| formula | symmetry | case | method | remark | formation energy [eV per atom] | expt. |
|---|---|---|---|---|---|---|
| tetragonal chromium monoboride | No. 141 | - | r²SCAN+rVV10 | doubtful: it includes the strain energy of another functional's geometry | -0.41 | CrB (orthorhombic, Cmcm): formation enthalpy = -75.4 kJ/mol |
| MnCoPtNi | No. 25 | - | PBEsol | - | -0.06 | - |
| TaWMo | No. 38 | - | vdW-DF-cx | doubtful: it includes the strain energy of another functional's geometry | -0.11 | - |
| SiGe | Pm | - | PBEsol | doubtful: it includes the strain energy of another functional's geometry | 0.02 | - |
| indium monoselenide | No. 160 | - | optB88-vdW | - | -0.53 | formation enthalpy = -118 kJ/mol (at 298 K) |
| In$_{4}$AlP$_{2}$As$_{3}$ | No. 8 | - | PBEsol | - | -0.24 | - |
| TaWMo2 | Cmm2 | - | SevenNet-0 (machine-learned potential) | - | -0.14 | - |
| NbWTe4 | Cm | ultrathin sheet, 1-layer slab | PET-OMat-S (machine-learned potential) | doubtful: it includes the strain energy of another functional's geometry | -0.27 | - |